Simulation summary

A neutral hydrogen interstitial in NaSrTa2O6 (sodium strontium tantalum oxide) (space group Cmmm, orthorhombic) (30-atom simulation cell, with respect to the elemental phases) was studied in MACE-MPA-0 (machine-learned potential), where its defect formation enthalpy ΔHf equals 1.85 eV.
Within PBEsol, Si substituting for As (next to 2 Al and 2 In) in In2AlAs3 (space group C2221) (1 in 12) (remark: doubtful: it relaxed to a cell whose proportions differ from the given one's by over 8%) is found to have a theoretical widest DOS gap near the Fermi level EF of 0.323 eV and a theoretical HOMO-LUMO energy gap ΔEHL of 0.000 eV.
Within PBEsol, a (001) slab of yttrium hypocarbide (Y2C) (space group Fd-3m, cubic) (12.8 Å thin film) is found to have a work function of 2.90 eV. In experiments on Y2C (R-3m), the work function is 2.9 eV (polycrystal, photoelectron spectroscopy).
Within r2SCAN, the neutral rhodium vacancy in YSc2RhAl3Si2 (space group Amm2, orthorhombic) (36-atom simulation cell, with respect to the elemental phases) is found to have a defect formation enthalpy ΔHf of 3.77 eV.
Within Stillinger-Weber (force field), Cd2Zn3Se2Te3 (space group Cm) is found to have an average volume per atom of 28.1 Å³/atom.
TlAgMnSnBr6 (space group R3, rhombohedral) was studied in MS0, where its magnetization M equals 0.50 μB/atom.
TaW5Pt2 (space group P-4m2) was studied in r2SCAN, where its theoretical density equals 19.32 g/cm³, its ⟨dNN⟩ equals 2.586 Å, its a equals 5.036 Å, its c equals 5.051 Å, its avg. distance from W to its 14 NNs equals 2.929 Å and its avg. distance from Ta to its 14 NNs equals 2.934 Å.
Within PBEsol, substitutional copper on the ruthenium site in Ru2NiB2 (ruthenium nickel boride) (space group P4/mbm, tetragonal) (site fraction 1/16) is found to have a DOS within ~0.4 eV of EF of 0.627 states/eV per atom.
Within r²SCAN+rVV10, substitutional lead on the potassium site in rhombohedral potassium metaniobate (site fraction 1/7) (remark: doubtful: the cell isn't fully relaxed) is found to have a substitution energy of 2.33 eV.
Within LDA, the Zr-Rh-Au compound Zr2RhAu6 (space group C2/m, monoclinic) is found to have a DOS within ~0.2 eV of EF of 0.414 states/eV per atom.
Within PBEsol, a neutral Cu vacancy (site 4 of 4) in Mg3YCu8 (space group Cm) (36-atom cell, from the pure elements) is found to have a defect formation enthalpy ΔHf of 1.36 eV.
Within PBEsol, a neutral chlorine-on-thallium antisite defect in Tl2PdClBr3 (space group Amm2, orthorhombic) (28-atom simulation cell, with respect to the elemental phases) is found to have a defect formation enthalpy ΔHf of 2.30 eV.